Calculated properties

crystal  symmetry  case  method  remark  result  observed
Al₂WNb₃C₂  No. 156  -  HSE12s  -  bulk modulus 203 GPa  -
BePbSTe  No. 160  pressurized to 0.5 GPa  r2SCAN  -  near-Fermi-level density of states (DOS, window half-width ≈ 0.2 eV) 0.260 states/eV per atom  -
C₉H₃Cl₂NO₂S  No. 15  pressurized to 1.5 GPa  PET-OMAD-S+D3(BJ) (machine-learned potential)  -  V/N 11 A^3/atom  C9H3Cl2NO2S (C2/c) at ambient pressure: volume 13.11 Å³/atom (120 K, diffraction)
SbNO  Cc  -  PBEsol  -  V/N 20 A^3/atom  -
Ga₂Co₂S₅  No. 194  -  HSE06  -  highest spin moment of any atom 1.254 μ_B  -
K₂I₃BrF₂  No. 107  -  r2SCAN+D3(BJ)  -  harmonic mean of the directional hole effective masses 1.081 m0  -
ZnHgSeTe  No. 31  -0.5% uniaxial strain parallel to [100]  PET-OMAD-S (machine-learned potential)  -  strain energy 0.098 meV/atom; uniaxial stress (tension positive) -0.225 GPa  -
Hf₂CaBaO₆  No. 25  -  vdW-DF-cx  doubtful  harmonic mean of the directional hole effective masses 1.605 m0  -
In₂Al₄As₃Bi₃  No. 156  -  PBEsol  -  bulk modulus 51 GPa  -
tritantalum pentanitride  No. 63  +1% biaxial strain in (100), no Poisson relaxation  HSE06  -  theoretical Eg (direct) 2.436 eV  -
Mo2SSe3  P3m1  +1.5% biaxial strain in the (0001) plane  rev-vdW-DF2  -  lowest zone-centre optic mode frequency (negative when imaginary) 26.67 1/cm  -
SnGa₃Co₄  No. 166  -  MACE-MPA-0 (machine-learned potential)  -  isotropic shear modulus μ (Hill approximation) 51.53 GPa; Young's modulus (Voigt–Reuss–Hill average) 139.8 GPa; C11 253.7 GPa; C12 130.5 GPa; C13 115.9 GPa; C33 236.9 GPa  -